First-principles data

## Rb$_3$Al$_2$GaBi$_3$H$_3$ in R3
HSE06 hybrid DFT results
calculated band gap: 0.9 eV

## TaRh$_2$Ga in I4/mmm
LAK results
calculated band gap: 0.0 eV

## Cd3ZnTe3S in Pmm2, -1% uniaxial strain along [001]
HSE06 hybrid DFT results
calculated band gap: 1.3 eV

## BeH$_2$ in I$\bar{4}$2d, -3.6% uniaxial strain along [100], other dimensions held
GGA-PBEsol results
calculated band gap: 3.7 eV

## ordered Mg$_{0.125}$Zn$_{0.875}$S$_{0.125}$Se$_{0.875}$ in P3m1
WC results
calculated band gap: 1.5 eV

## TaNbSi3As in Cm
AM05 results
calculated band gap: 0.0 eV

## BaZrN$_2$ in P4/nmm, at 16 GPa
rSCAN results
calculated band gap: 1.3 eV
experiment: BaZrN2 (P4/nmm) at ambient pressure: band gap = 1.97 eV (polycrystal, optical absorption edge)

## Ba$_2$ZnTeO$_6$ in Fm$\bar{3}$m
HISS results
calculated band gap: 3.6 eV
experiment: Ba2ZnTeO6 (12-layer polytype, R-3m): band gap = 3.52 eV (powder, UV-visible absorption)